Computed values

CGeSiSn in Pmm2 / DFT (LDA) / electronic density of states near the Fermi level (within about 0.2 eV) 0.291 states/eV per atom / average v$_F$ 7.943 10⁵ m/s
MnSb in P6$_3$/mmc, relaxed from Pnma / SevenNet-l3i5 (machine-learned potential) / volume 20.4 Å³ per atom [measured: volume = 21.42 Å³/atom (diffraction)]
Li4HgGeO4 in C2/m, at p = 12 GPa / DFT (PBE) (remark: doubtful) / electronic density of states near the Fermi level (within about 0.2 eV) 0.144 states/eV per atom
Fe5Si3 in P63/mcm, +2% biaxial strain in the (0001) plane, other dimensions held / DFT (PBE) / electronic density of states near the Fermi level (within about 0.4 eV) 0.873 states/eV per atom / spin polarisation in the vicinity of the Fermi level -54.54 % / maximum local spin moment 1.972 μ_B / E$_{strain}$ 12.32 meV per atom / average in-plane stress (σ$_{xx}$ + σ$_{yy}$)/2 (tensile > 0) 8.304 GPa [measured: unstrained Fe5Si3 (Mn5Si3 type, P63/mcm): ordered moment = 1.55 μB (for Fe, other of two inequivalent Fe sites)]
Ge in P43212, +0.75% uniaxial strain along [110] / Tersoff (force field) / volume 21.8 Å³ per atom [measured: unstrained Ge (P43212): volume = 20.45 Å³/atom (diffraction)]
cristobalite-type BO$_4$P in I-4 / DFT (PBE) / average electron effective mass 0.58 m₀
AlB2-type B$_2$Sc, uniaxial strain ε = -0.5% along [1-100] / DFT (PBE) / electronic density of states near the Fermi level (within about 0.2 eV) 0.304 states/eV per atom / average v$_F$ 6.040 10⁵ m/s / E$_{strain}$ 0.410 meV per atom / stress along the uniaxial loading direction (positive for tension) -2.490 GPa
Mn$_2$O$_6$SnTi in R3 / mBJ / net magnetic moment μ 0.00 μB/atom
LaO$_2$SV in P4/mmm / SevenNet-l3i5 (machine-learned potential) (remark: without LO-TO splitting) / maximum zone-center phonon frequency (no LO-TO splitting) 433 cm-1
MgS in P6$_3$mc / DFT (PBEsol) / volume 22.6 Å³ per atom [measured: MgS (Fm-3m): volume = 17.61 Å³/atom (diffraction)]
As$_2$Ge$_2$Te$_5$ in P-3m1, under uniaxial strain of +3% in the [11-20] direction, other dimensions fixed / GLLB-SC / average electron effective mass 0.10 m₀
NbS$_3$SeW in C2/m, (100) biaxial strain, ε = +1.5% / PBE+D3(BJ) / volume 19.2 Å³ per atom
LuNaSSe in I4$_1$md / PBE+rVV10L / hole effective mass (harmonic mean over directions) 0.514 m₀
CN$_2$Ta$_3$ in Amm2, (001) biaxial strain, ε = -3.6% / DFT (PBEsol) / first-shell C bond distance (max.) 2.123 angstrom / strain perpendicular to the (001) plane 2.893 %
ordered Sn$_{0.25}$Si$_{0.75}$O$_2$ in Fmm2, P = 4 GPa / DFT (LDA) (remark: doubtful) / hole effective mass (harmonic mean over directions) 2.056 m₀
MnFe3 in R-3m, +1% biaxial strain in the (11-20) plane / PET-OMat-S (machine-learned potential) / E$_{strain}$ 2.281 meV per atom / average in-plane stress (σ$_{xx}$ + σ$_{yy}$)/2 (tensile > 0) 3.110 GPa
hcp Fe in P63/mmc, +1.5% biaxial strain in the (0001) plane / MEAM (force field) / E$_{strain}$ 4.385 meV per atom / average in-plane stress (σ$_{xx}$ + σ$_{yy}$)/2 (tensile > 0) 3.813 GPa
HfLaNaO$_6$Pb in F-43m / DFT (PBEsol) / calculated direct band gap 2.757 eV
rhombohedral Sb in R-3m, +1.5% biaxial strain in the (0001) plane / WC / lowest q = 0 optical phonon frequency ν$_{opt}$ (minus sign if imaginary) 74.21 cm-1
O$_6$RbRe$_2$ in Fd-3m / DFT (PBEsol) / volume 14.9 Å³ per atom
AsSSbTe$_2$, nanosheet, ε$_{biax}$ = -2% in plane / DFT (PBE) / ionization energy 4.70 eV
In4Ga2P3Sb3 in Cm, +1.6% biaxial strain in the (001) plane / LAK (remark: doubtful: the gap is so narrow that the bands may be crossed or inverted) / calculated E$_{gap}$ 0.12 eV
NaCuF2 in P4/mmm / r²SCAN+D3(BJ) (remark: doubtful: it includes the strain energy of another functional's geometry) / heat of formation -1.96 eV/atom
Al$_2$HfO$_6$Sr in P4/mmm / rSCAN (remark: doubtful: it includes the strain energy of another functional's geometry) / heat of formation -3.19 eV/atom